Computed values

PBE+D3(BJ) predicts that zirconium tetrachloride (P2/c) has a volume of 28 Å^3/atom. Experimentally, ZrCl4 (P2/c) has a volume of 27.82 Å³/atom (diffraction). PBE predicts that VW2MoSe8 (P3m1) (remark: doubtful: it includes the strain energy of another functional's geometry) has a ΔH_f of -0.6 eV/atom. LDA gives TaAlHfN₃ (P3m1) a ΔH_f of -1.6 eV/atom. PBEsol gives CdMgTe₂ (P3m1) a volume of 34 Å^3/atom. rSCAN predicts that Lu₂AgNaO₄ (I-4m2) (remark: doubtful: it includes the strain energy of another functional's geometry) has a ΔH_f of -2.7 eV/atom. PBE+U gives Lu4Mn3O10 (I4/mmm) a net spin moment of 0.8 μB per atom. r2SCAN predicts that a 2D sheet of SnGeRhVTe₆ (+2.4% equibiaxial in-plane strain) has a net spin moment of 0.2 μB per atom. PBE+D3(BJ) gives Ga4TeSe2S (P3m1) an average nearest-neighbor distance of 2.465 Å, a unit cell dimension a of 3.809 Å, a c-axis length of 15.95 Å and an average Ga-site bond length (4 nearest neighbors) of 2.485 Å. PBE predicts that Ni5Zn4Sn (P4/mmm) has a density of electronic states g(E) within roughly 0.2 eV on either side of the Fermi level of 0.527 states/eV per atom. r2SCAN gives C14 Laves phase TiFe2 (P63/mmc) (-2.4% biaxial strain in the (0001) plane, other dimensions held) (remark: doubtful) a calculated bandgap of 0.0 eV. PBE predicts that lanthanum aluminum germanide (P-6m2) has a density ρ of 5.544 g cm⁻³, an average nearest-neighbor distance of 2.776 Å, a unit cell dimension a of 4.327 Å, a c-axis length of 4.406 Å and an average Al-site bond length (3 nearest neighbors) of 2.498 Å. HSE06@PBE gives Pb2MgSe2Te (P-3m1) (+2.4% uniaxial strain along [0001], other dimensions held) a calculated min. direct gap of 1.316 eV. PBE+rVV10L gives GaInTe₂ (I222) (under biaxial strain of +1.6% in the (001) plane) a calculated bandgap of 0.0 eV. r2SCAN gives Ru4GeSi3 (R3) (+1.5% biaxial strain in the (0001) plane) a strain component in the direction normal to (0001) of -0.856 %. SevenNet-0 (machine-learned potential) predicts that RuIr3O8 (R-3) has an elastic stiffness c44 of 94.01 GPa, a Poisson's ratio from the Hill-averaged bulk and shear moduli of 0.344, a polycrystalline P-wave velocity of 5.945 km/s, a transverse sound velocity v_t of the polycrystalline aggregate of 2.896 km/s and a Debye temperature Θ_D from the average sound velocity of 450.3 K. rVV10 gives PtIr₃ (Pm-3m) a Poisson's ratio from the Hill-averaged bulk and shear moduli of 0.278, a polycrystalline P-wave velocity of 4.872 km/s, a transverse sound velocity v_t of the polycrystalline aggregate of 2.701 km/s and a Debye temperature Θ_D from the average sound velocity of 360.4 K.